First-principles data

| Crystal | Symmetry | System | experiment | Theory | Remark | Volume [Å³ per atom] |
|---|---|---|---|---|---|---|
| cubic BaSi2 | P4132 | - | BaSi2 (P-3m1): volume = 25.20 Å³/atom (diffraction) | r²SCAN | - | 25.5 |
| InGa3Se4 | P3m1 | - | - | PBE+D3(BJ) | - | 25.5 |
| PbSiGe2 | P3m1 | biaxial ε_∥ = -1%, (11-20) plane | - | GGA-PBE | - | 27.2 |
| La2Ti2O7 pyrochlore | - | +1.5% [110] uniaxial strain | unstrained La2Ti2O7 (P21): volume = 12.65 Å³/atom (diffraction) | GGA-PBE | - | 13.2 |
| Sb4S3Te3 | R3m | - | - | DFT-LDA | - | 27.0 |
| SrAl2ZrO6 | Imm2 | - | - | GGA-PBE | - | 10.7 |
| YAl2N3 | P-3m1 | - | - | PET-MAD-S 1.6 (machine-learned potential) | - | 10.3 |
| Sc2Al3B3N8 | Pm | - | - | MACE-MPA-0 (machine-learned potential) | - | 9.5 |
| 2H-Si | - | biaxial ε_∥ = +3%, (0001) plane | unstrained Si (Fd-3m): volume = 20.02 Å³/atom (298 K, diffraction) | optB86b-vdW | - | 21.3 |
| SrAl2HfO6 | R32 | at 4.5 GPa | - | r²SCAN | - | 10.0 |
| Ba3ZrTi2O9 | Pmm2 | -1.6% [010] uniaxial strain | - | GGA-PBEsol | - | 13.3 |
| Ni2Al5 | P63/mmc | - | - | EAM (force field) | doubtful: it relaxed to a cell whose proportions differ from the given one's by over 8% | 15.8 |
| Ni4Bi3Sb | P-3m1 | ordered, space group P-3m1, 50% unlike pairs | - | GGA-PBEsol | - | 18.4 |
| LuSi | Cmcm | - | - | PET-OMat-S (machine-learned potential) | - | 20.3 |
| PbGa2O4 | Cc | +0.75% biaxial strain in the (001) plane | unstrained PbGa2O4 (P1): volume = 15.07 Å³/atom (diffraction) | GGA-PBE | - | 16.0 |
| ScLa2InO6 | R3 | - | - | r²SCAN | - | 13.9 |
| LaPdCdCu | F-43m | - | - | SevenNet-0 (machine-learned potential) | - | 21.2 |
| Zn2SSe | P3m1 | at 0.5 GPa | - | GGA-PBEsol | - | 20.7 |
| Hf2ZrNbO8 | Amm2 | -0.75% [100] uniaxial strain | - | PET-OMat-S (machine-learned potential) | - | 11.2 |
| In4Ga3As3Sb4 | Cm | at 3 GPa | - | PET-OMat-S (machine-learned potential) | - | 28.9 |
| SnSi4C5 | R3m | biaxial ε_∥ = +1.5%, (0001) plane | - | GGA-PBEsol | - | 11.7 |
| Mg2ZrTiO6 | Amm2 | - | - | SevenNet-l3i5 (machine-learned potential) | - | 14.0 |
| simple cubic Ge | Pm-3m | - | Ge (Fd-3m): volume = 22.63 Å³/atom (298 K, diffraction) | GGA-PBE | - | 19.9 |
| K4ZnP2 | R-3m | biaxial ε_∥ = +0.5%, (0001) plane | unstrained K4ZnP2 (R-3m): volume = 34.53 Å³/atom (diffraction) | GGA-PBE | - | 34.4 |